Calculated properties

1. monoclinic ThK4Se4 (space group C2/m, No. 12): DFT-HSE06 density 3.473 g/cc, nearest-neighbor distance averaged over all atoms 3.050 Å, lattice parameter along the a axis 15.66 Å, b-axis length 4.516 Å, cell parameter along the c axis 11.17 Å, conventional-cell β 121.5 degrees
2. hexagonal SnInAu6 (space group P-6m2, No. 187): PET-OMAD-S (machine-learned potential) elastic constant C44 18.55 GPa, Poisson's ratio (Voigt–Reuss–Hill average) 0.452, isotropic aggregate VP 2.881 km/s, aggregate shear-wave velocity VS 0.856 km/s, elastic-constant Debye temperature TD 110.5 K
3. tetragonal AlGa6Mg (space group P4/mmm, No. 123), 10 GPa: DFT (LDA) density of states within about 0.2 eV of the Fermi energy 0.337 states/eV per atom
4. tetragonal MnRb2CsO4 (space group I-42m, No. 121), 0.5 GPa: rMS-RPBEl maximum atom-resolved spin moment 1.635 Bohr magnetons
5. triclinic C7H3ClN2O2 (space group P-1, No. 2), 4.5 GPa: SevenNet-0+D3(BJ) (machine-learned potential) atomic volume 9.7 Å³ per atom [lab value: C7H3ClN2O2 (P-1) at ambient pressure: volume 12.91 Å³/atom (294 K, diffraction)]
6. trigonal Lu3C2 (space group P-3m1, No. 164): DFT-PBEsol formation energy from the elements -0.39 eV atom⁻¹
7. Co3CuNi4 (space group Cm), -1.5% biaxial strain in the (001) plane: DFT-HSE06 net magnetization 1.14 μB per atom
8. trigonal ReMoS3Se (space group P3m1, No. 156), 2 GPa: rev-vdW-DF2 (remark: doubtful: the average over energy may be far from the value at the Fermi level itself, and can even change the other way) density of states within about 0.2 eV of the Fermi energy 0.557 states/eV per atom